First-principles data

| formula | space group | case | measured | method | remark | result |
|---|---|---|---|---|---|---|
| La2O2Se | P-3m1 | +2% uniaxial strain along [0001] | - | HSE06@PBE | - | theoretical lowest direct bandgap 3.814 eV |
| hexagonal nickel monoboride | P63/mmc | (0001) biaxial strain, ε = +2% | - | PET-OMat-S (machine-learned potential) | - | lowest optical-branch frequency at the BZ center (negative for an imaginary mode) 189.5 cm⁻¹ |
| CsCl-type RuTi | - | - | a = 3.06 Å | r²SCAN | - | mass density 8.549 g cm⁻³; mean nearest-neighbor separation 2.659 Å; lattice parameter a 3.070 Å; ⟨d_NN⟩ (Ti site, 8-fold coordination) 2.659 Å |
| MnCoPt4Al2 | R-3m | - | - | LDA | - | net spin moment 0.70 Bohr magnetons per atom |
| hexagonal PbGe | P63/mmc | at 4.5 GPa | - | r²SCAN | doubtful | ⟨v_F⟩ 9.923 10⁵ m/s |
| tetragonal Ge2SiN4 | I-42d | -2.25% biaxial strain in (100), no Poisson relaxation | - | r²SCAN | - | average in-plane stress (tensile positive) -12.10 GPa |
| tetragonal AuGaTe2 | P4/nmm | (001) biaxial strain, ε = +1.5% | - | PBE | - | lattice parameter a 4.199 Å; unit-cell parameter c 11.54 Å; mass density 8.520 g cm⁻³; mean nearest-neighbor separation 2.874 Å; minimum first-shell coordination distance d_min of Ga 2.866 Å; largest Ga–ligand distance in the first coordination shell 2.969 Å |
| wurtzite GaSb | P63mc | - | - | PBE | - | volume per atom 29.9 Å³ per atom |
| orthorhombic Pb3ZrTi2O9 | Cmmm | - | - | r2SCAN+rVV10 | - | average electron effective mass 0.74 m_e |
| trigonal WMo3S7Se | P3m1 | +2% biaxial strain in (0001), no Poisson relaxation | - | PBEsol | doubtful: the gap is so narrow that the bands may be inverted | orientationally averaged effective hole mass (harmonic average) 0.820 m_e |
| beta-tin Ge | I41/amd | - | Ge (Fd-3m): Debye temperature = 374 K (compiled low-temperature limit) | PET-MAD-S 1.6 (machine-learned potential) | - | Debye characteristic temperature from elastic data 296.7 K |
| monoclinic TiPtSe4 | C2/m | - | - | r2SCAN+rVV10 | - | lattice parameter a 13.32 Å; b lattice parameter 3.629 Å; unit-cell parameter c 6.128 Å; mass density 6.929 g cm⁻³; mean nearest-neighbor separation 2.536 Å; conventional unit-cell parameter β 115.3 ° |